Calculated properties

## Ge₂Si (space group P3m1), Ge(Si)⁰ (site 4 of 4), 48-atom cell
PBEsol results
mean outward relaxation of the nearest neighbours around the defect: 0.035 angstrom
displacement d_max of the most displaced host atom: 0.045 angstrom

## GaAlP₂ (space group P4̄m2), N(P), 1 in 16
revPBE+D3(BJ) results
remark: doubtful: it includes the strain energy of another functional's geometry
substitution energy E_sub: -0.2 eV

## Ag₂Au₃, (001)-oriented film, about 7 Å thick ({110} on the underlying cubic axes)
AM05 results
mean density of states in a window of roughly ±0.2 eV centred on E_F: 0.273 states/eV per atom

## NbTa₂Si₆ (space group C222)
PET-MAD-S 1.6 (machine-learned potential) results
remark: without LO-TO splitting
highest optical phonon frequency at Γ: 391 cm⁻¹

## Hf₃S₂Se₂Te₂ (space group C2/m)
rev-vdW-DF2 results
calculated energy gap: 0.0 eV

## Cu₃InO₂ (space group R3̄m), (0001) face, 13.1 Å film
PBE results
mean nearest-neighbour distance: 1.964 angstrom
geometric slab thickness excluding atomic radii: 10.73 angstrom
separation of the closest pair of atoms: 1.850 angstrom

## Zn₄CdMgO₆ (space group P3m1), Va(O)⁰ (site 1 of 6), 36-atom cell, from the pure elements
PBEsol results
remark: doubtful: it includes the strain energy of another functional's geometry
formation energy E_f: 1.4 eV

## WP₂ (tungsten diphosphide) (space group Cmc2₁), (010) face, 5.6 Å film
BLYP results
calculated energy gap: 0.0 eV
experiment: bulk WP2 (Cmc21): band gap 0 eV (a metal, no gap)

## MoSSe (space group P-3m1), sheet, 4 layers
LDA results
ionization potential: 4.8 eV

## calcite-type indium borate (space group R3̄c)
SCAN results
calculated energy gap: 3.2 eV
experiment: band gap 5.3 eV (calcite type, powder)

## SnBiSbTe4 (space group R3m), sheet, 1 layer
rev-vdW-DF2 results
electron affinity χ: 4.5 eV

## AlTaO4 (space group I41md)
SevenNet-l3i5 (machine-learned potential) results
E_form: -2.9 eV per atom

## Zn₃Cd₂MgO₆ (space group Cm)
revPBE+D3(BJ) results
calculated largest energy gap near the Fermi level: 0.607 eV
calculated E_LUMO − E_HOMO: 0.607 eV

## Li6CuAl (space group P-6m2)
PBEsol results
mean density of states in a window of roughly ±0.4 eV centred on E_F: 0.372 states/eV per atom
modulus of rigidity (Hill average): 8.77 GPa
E_Hill: 23.71 GPa
second-order elastic constant C11: 39.86 GPa
second-order elastic constant C12: 29.74 GPa
second-order elastic constant C13: 8.93 GPa

## Ag₈NaK₃S₆ (space group Cm)
r²SCAN results
E_form: -0.6 eV per atom

## wurtzite indium arsenide, (101̄0) face, 7.4 Å film
PBEsol results
electron affinity χ: 4.1 eV
experiment: InAs (cubic, F-43m): electron affinity 4.9 eV

## Cu₃Li (space group I4/mmm), (100) face, 9.1 Å film
PBE results
calculated energy gap: 0.0 eV

## SiP (silicon phosphide), Va(P)⁰ (site 2 of 3) in a sheet, 36-atom cell, Si-rich
PBE results
remark: doubtful
formation energy E_f: 2.0 eV

## In3As2Sb (space group P3m1), (11-20) surface, 4.4 Å film
PBEsol results
electron affinity χ: 3.7 eV

## GeSb₂Te₄ (GST124) (space group R3m), free-standing 2D crystal, 1 layer
PBEsol results
calculated energy gap: 0.3 eV

## Li₃Mn₂La (space group P6/mmm)
PBEsol results
mean density of states in a window of roughly ±0.4 eV centred on E_F: 0.797 states/eV per atom
maximum site-projected spin moment: 3.360 μ_B

## delafossite CoPdO₂, Fe(Co), 14.3% Fe
PW91 results
remark: doubtful
M_tot per cell: 0.747 μ_B

## Cd4SeS3 (space group P-43m)
PBE+D4 results
orientationally averaged effective hole mass (harmonic average): 0.241 mₑ
modulus of rigidity (Hill average): 14.85 GPa
E_Hill: 40.89 GPa
mixing enthalpy with respect to F4̄3m CdSe and F4̄3m CdS: 4.589 meV/atom
ν_VRH: 0.377
polycrystalline longitudinal sound velocity: 3.906 km s⁻¹

## 4H-tin disulfide, free-standing 2D crystal, 4 layers
PBE+D3(BJ) results
cleaving energy: 0.3 J m⁻²